| crystal | symmetry | system | method | remark | result | experiment |
|---|---|---|---|---|---|---|
| a Si dangling bond (backed by two Si and one O) near the interface of HfO2/SiO2 on Si(001) | - | 0.5 Å into the Si from interface 4, the lower (001) face of Si against SiO2, total charge 0, reaction: Si• + H2O → Si-OH + H | HISS | one path at one site in one model; the released atom ends up bonded, not free; not checked against measurements | reverse barrier 1.79 eV | - |
| Co | Fm-3m | interstitial B, ferromagnetic, most stable site, B next to 6 Co, B taken from B2H6 with release of H2 | PBEsol on rescaled RPBE geometries | the same calculation in RPBE missed its lab check on heats of solution | solution energy (without zero-point energy) 0.25 eV; solution energy (with zero-point energy from RPBE) -0.07 eV | - |
| tungsten disilicide (WSi2) | - | (3 2 -1)-oriented surface, C11b structure, unreconstructed, vicinal to (110), second lowest-energy edge termination in PBEsol at midway chemical potentials, whose least coordinated atom is Si with 5 neighbours, with 1 more Si atom per period than the crystal and its terraces would have | LDA on rescaled PBEsol geometries | not checked against measurements | work function 4.93 eV | - |
| amorphous In-Zn oxide (In:Zn = 5:1) | - | Zn atom (bonded to 4 O; 2.80 Å from the defect) at interstitial H (charge -1; as H on metal; nearest metals In at 1.9 Å, In at 1.9 Å, Zn at 2.8 Å, Zn at 2.9 Å and In at 3.1 Å) | LAK on r2SCAN geometries | such values missed their lab check; a learned potential made the glass; usually not the lowest form at this charge; includes a lasting rearrangement of the glass | quadrupole coupling C_Q of ⁶⁷Zn 18.4 MHz | - |
| amorphous-phase InGaZnO4 | - | O atom (bonded to 1 In, 1 Ga and 2 Zn; 2.86 Å from the defect) at an O vacancy (charge 0; the missing O was bonded to 1 In and 2 Ga; nearest metals Ga at 1.9 Å, In at 2.2 Å, Ga at 3.0 Å, In at 3.0 Å and Zn at 3.5 Å) | DFT (r2SCAN) | such values missed their lab check; a learned potential made the glass; includes a lasting rearrangement of the glass | quadrupole coupling C_Q of ¹⁷O -3.38 MHz; field-gradient asymmetry η 0.16 | - |
| W-doped polar orthorhombic (Pca2_1) HfO2 with W on 12.5% of the cation sites and compensating vacancies on 6.25% of the cation sites | - | mechanically free, single Hf26W4O64 SQS, monodomain, long axis as 1, polarization as 3, sign of P taken from the fluorite reference | DFT-PBEsol | not checked against measurements | elastic constant C44 66 GPa; elastic constant C55 48 GPa; elastic constant C66 94 GPa | - |
| adsorbed layer of C atoms on Ir(111) | - | lateral cell area: 1.03 nm² | rev-vdW-DF2 | - | work function (6.8 per nm²) 6.01 eV; mean Bader charge per adsorbate (6.8 per nm²) -0.40 e; work function (7.8 per nm²) 6.08 eV; mean Bader charge per adsorbate (7.8 per nm²) -0.37 e; work function (9.7 per nm²) 6.10 eV; mean Bader charge per adsorbate (9.7 per nm²) -0.35 e | - |
| SiOCH, modeled as methylated amorphous SiO2 with 2.8 Si-CH3 and 1.4 OH per nm² | - | reaction O-H* + EtI → O-C2H5* + HI (EtI = iodoethane), at a gas pressure of 10 Pa, in a 1.45 nm² simulation cell | transition-state theory on HSE06-D3(BJ)//r2SCAN+rVV10 | r2SCAN+rVV10 missed its lab check on sticking probabilities; one patch of a glass that a learned potential made; the slab may have a lower form | Arrhenius activation energy of the reaction from the adsorbed state (250 °C) 2.27 eV; log10 of the rate constant of the reaction from the adsorbed state in s⁻¹ (250 °C) -8.9; log10 of the reverse rate constant in s⁻¹ (250 °C) -3.8; log10 of the reaction probability per collision (250 °C) -19.8 | - |
| first transition state in the aqueous cleavage of the Si-O bond of Si(CH3)(OH)2-OSiH3 (a cluster model of a low-k organosilicate) by OH⁻ | - | 3 further explicit waters, etchant at 1 mol/L, associative path; at this point: Si-O forms | B3LYP-D4/C-PCM | - | Si-O distance (bond to the leaving group) 1.698 Å; magnitude of the imaginary frequency 172 cm-1; Si-O distance (forming bond) 2.329 Å; angle between the forming bond and the bond to the leaving group 174 degrees | - |
| h-BN (monolayer, free-standing), defect: O_N | - | - | hybrid DFT (HSE06) | a lower bound, as the guest's own compounds aren't counted; not checked against measurements | formation energy when neutral (B-rich, with O from O2 gas) -1.13 eV; formation energy when neutral (N-rich, with O from O2 gas) 1.54 eV | - |
| monoclinic ordered Ga0.125Al0.875N | Cm | nickel substitutional on aluminum (Ni_Al), alloy with ordered site occupancy, 2a crystallographic site with 4 adjacent nitrogen atoms, 1.90 Å away on average | r2SCAN with HSE06 band edges | less sure for a partly filled d or f shell; the host's gap may be too narrow; this method missed its lab check | transition level above valence band (+1/0) 0.68 eV; transition level below conduction band (+1/0) 4.55 eV; transition level above valence band (0/-1) 2.54 eV; transition level below conduction band (0/-1) 2.68 eV; transition level above valence band (-1/-2) 4.72 eV; transition level below conduction band (-1/-2) 0.51 eV | - |
| 2H-WS2 (space group P63/mmc) doped with 2.3×10²¹ cm⁻³ chlorine occupying 6.25% of the sulfur sites | - | layered bulk, periodic dopants (q = 0), undoped r2SCAN+rVV10 cell, w/o SOC | HSE06 on r2SCAN+rVV10 geometries | this method missed its lab check; the sampled k-points may miss some valleys | optical effective mass (undoped host with as many electrons in jellium) 0.582 m_e; unscreened plasma energy (undoped host with as many electrons in jellium) 2.33 eV | - |
| extra O atom at an interstitial site near the amorphous SiO2/amorphous InGaZnO4 interface | - | 0.4 Å into the amorphous InGaZnO4 from interface 2, bonded to 1 O + 1 Si at charge +1, bonded to 1 Si + 1 Zn at charge -2 | hybrid DFT (HSE06) | one site in one model; a metastable level; the glass itself may hold the carrier; the defect moves or rebonds away from this site; this method missed its lab check | transition level above valence band of amorphous InGaZnO4 (0/-1) 2.09 eV; transition level below conduction band of amorphous InGaZnO4 (0/-1) 0.53 eV; transition level above valence band of amorphous SiO2 (0/-1) 3.25 eV; transition level below conduction band of amorphous SiO2 (0/-1) 4.22 eV | - |
| gas-phase ion-pair dissociation e⁻ + AuCl(PH3) → Au(PH3)⁺ + Cl⁻ + e⁻ | - | - | CCSD(T)//ωB97X-D3(BJ) | not checked against measurements | thermochemical threshold energy at 0 K 7.45 eV | - |
| AlN (10-10) surface, otherwise clean | - | reaction In(CH3)3(g) + NH2* → NH(In(CH3)2)* + CH4(g) (exchange with a surface group; the two bonds swap partners) at a surface Al atom, H adsorbed on a neighbouring N atom, 1.23 nm² slab cell | r2SCAN+rVV10 | not checked against measurements; the reference surface relaxed to a lower form; the surface rearranged as it relaxed | adsorption energy before reaction (negative if bound) -2.45 eV | - |
| PH3 adsorbed on bare Ru(0001) | - | coverage 0.99 per nm², intact | r2SCAN+rVV10 | at best metastable, as a reacted form is lower in r2SCAN+rVV10 | shortest bond from adsorbate P to surface Ru 2.28 Å; largest change in P-H bond length on adsorption -0.004 Å | - |
| gas-phase reaction ZnCl(StBu) → ZnCl + StBu | - | - | ωB97M-V//PBE0-D3(BJ) | not checked against measurements | bond dissociation enthalpy at 298 K 330.2 kJ/mol; Gibbs energy of reaction at 298 K and 1 bar 283 kJ/mol; Gibbs energy of reaction at 500 K and 1 bar 248 kJ/mol; Gibbs energy of reaction at 700 K and 1 bar 214 kJ/mol | - |
| 2×1-reconstructed Si(100) with both atoms of each dimer terminated by one H apiece | - | reaction Si-H* + BuSH → Si-SBu* + H2 (BuSH = butanethiol), at a gas pressure of 10 Pa, in a 1.18 nm² simulation cell | transition-state theory on rev-vdW-DF2//r2SCAN+rVV10 | this method missed its lab check on sticking probabilities; with estimated vibrations | log10 of the net rate per site in s⁻¹, ignoring competing reactions (150 °C) -14.5; log10 of the net rate per site in s⁻¹, ignoring competing reactions (250 °C) -11.8; log10 of the net rate per site in s⁻¹, ignoring competing reactions (350 °C) -10.0; log10 of the net rate per site in s⁻¹, ignoring competing reactions (450 °C) -8.6 | - |
| rhombohedral Li2Si | R-3m | r2SCAN-optimized geometry | DFT-PBEsol | - | ballistic conductance per area (across the (0001) plane) 0.199 ×10¹⁵ S/m²; ballistic conductance per area (across the (10-10) plane) 0.389 ×10¹⁵ S/m²; ballistic conductance per area (across the (11-20) plane) 0.383 ×10¹⁵ S/m²; ballistic conductance per area (across the (10-11) plane) 0.383 ×10¹⁵ S/m² | - |
| zinc(II) oxide (ZnO) | - | platinum substitutional on zinc (Pt_Zn), charge +1, spin 1/2, about Cs symmetry, nucleus: O with 3 Zn at 1.96 to 1.98 Å and 1 Pt at 2.21 Å, 2.21 Å from the atom with the most spin | hybrid DFT (HSE06) | - | principal ¹⁷O hyperfine value (smallest in size) -71.6 MHz; principal ¹⁷O hyperfine value (middle in size) -71.7 MHz; principal ¹⁷O hyperfine value (largest in size) -188 MHz; core-polarization part of the isotropic ¹⁷O hyperfine coupling 32.5 MHz | - |
| gaseous SF5Br⁻ | - | doublet, anion of: bromopentafluorosulfur | ωB97X-D3(BJ) | - | zero-point energy 0.396 eV; lowest harmonic wavenumber 104 cm-1; highest harmonic wavenumber 778 cm-1 | - |
| pristine Ag(111) | - | ordered monolayer of the thiol C6H6S (R-SH → RS* + ½ H2, R = phenyl), grafting density 3.47 molecules/nm², 1 per simulation cell | optB88-vdW on rev-vdW-DF2 geometries | not checked against measurements; without the metal adatoms that real thiolates bind | reaction energy per molecule (from the uncoated surface and the gas, negative if favourable) -1.13 eV | - |
| amorphous In-Ga oxide (In:Ga = 3:1) | - | O atom (bonded to 4 In at 2.15 to 2.38 Å), defect-free, quenched sample 1 | DFT (r2SCAN) | such values missed their lab check; a learned potential made the glass | quadrupole coupling C_Q of ¹⁷O 1.82 MHz; field-gradient asymmetry η 0.57 | - |
| orthorhombic Al6Re | Cmcm | rhenium self-interstitial (Re_i), (Re-Al)_Al dumbbell interstitial, axis roughly ∥ ⟨-112⟩ | r2SCAN + dilute-defect thermodynamics | not checked against measurements | effective (Arrhenius) formation energy at 300 °C (stoichiometric crystal) 2.79 eV; effective (Arrhenius) formation energy at 300 °C (0.2 at.% excess Al) 3.86 eV; effective (Arrhenius) formation energy at 300 °C (0.2 at.% excess Re) 1.13 eV | - |
| cubic nickel monoaluminide (NiAl) | Pm-3m | (501) facet, unreconstructed, vicinal to Al-terminated (100), most stable step-edge termination (PBEsol, mid-range chemical potentials), lowest-coordinated atom 8-fold Al, deficit of 0.5 Al atoms per period relative to bulk plus terraces | LDA on rescaled PBEsol geometries | not checked against measurements | work function 4.30 eV | NiAl (CsCl structure (B2), Pm-3m): work function = 4.81 eV ((110) face, photoemission low-energy cutoff) |
| [Mg(OH)2(H2O)4] species in an aqueous medium | - | distorted octahedral coordination, spin singlet | ωB97M-V/SMD//B3LYP-D4 with no outer waters | - | HOMO energy -9.790 eV; LUMO energy (may be a diffuse state) 0.581 eV; continuum solvation energy -164.6 kJ/mol; dipole moment 8.72 D | - |
| transformation of SiF2(NH2)2 plus H3PO4 into NH3 plus SiF2(NH2)(OP(O)(OH)2) under aqueous conditions | - | undissociated solutes at 1 mol L⁻¹ in pure water, no explicit solvent molecules | ωB97M-V/SMD//B3LYP-D4 | checked against only a few measurements | Gibbs energy of reaction at 25 °C -24.5 kJ/mol; electronic energy of reaction -29.8 kJ/mol | - |
| the reaction NH3* + O* → NH2* + OH* on Al-terminated γ-TiAl(110) | - | - | harmonic transition-state theory on optB88-vdW//rev-vdW-DF2 | the same calculation in rev-vdW-DF2 missed its lab check on barriers; the surface itself rearranges; a lower minimum lies just before the saddle | log10 of the forward rate constant in s⁻¹ (200 °C, per site at unit coverages) -0.4; log10 of the forward rate constant in s⁻¹ (300 °C, per site at unit coverages) 1.8; log10 of the forward rate constant in s⁻¹ (400 °C, per site at unit coverages) 3.2 | - |
| aqueous reaction C2H10O3Si3 (SMILES C[Si]1(C)O[SiH2]O[SiH2]O1) + H2O → Si(OH)(CH3)2(OSiH2OSiH2OH) | - | undissociated solutes at 1 mol L⁻¹ in pure water, no explicit solvent molecules | PBE0-D3(BJ)/SMD//B3LYP-D4 | checked against only a few measurements | Gibbs energy of reaction at 25 °C 10.1 kJ/mol | - |
| polar orthorhombic (Pca21) HfO2 with Ti on 6.25% of the cation sites | - | (111) film at -1% biaxial strain, one quasi-random Hf30Ti2O64 cell, single domain, axis 1 the long one and 3 along the polarization as counted from fluorite | DFT (r2SCAN) | not checked against measurements | piezoelectric constant d33,f of a clamped film (along its normal) -1.96 pm/V | - |
| sinoite (disilicon dinitride oxide) | - | antimony substitutional on silicon (Sb_Si), charge -1, atom: Sb with 1 O at 2.07 Å and 3 N at 2.07 to 2.17 Å, part of the defect | r2SCAN ΔSCF | such values missed their lab check, which had only other elements | core-level Sb 3d binding-energy shift (relative to Sb on Si's site at charge +1) -3.60 eV; initial-state part of the Sb 3d shift (relative to Sb on Si's site at charge +1) -3.65 eV; final-state (screening) part of the Sb 3d shift (relative to Sb on Si's site at charge +1) 0.05 eV | - |
| CH3C(CH3)NH2 adsorbed on Rh(111) | - | - | rev-vdW-DF2 | - | shortest bond from adsorbate C to surface Rh 2.12 Å; shortest bond from adsorbate N to surface Rh 2.11 Å; C-C bond length within the adsorbate 1.52 Å; C-N bond length within the adsorbate 1.49 Å | - |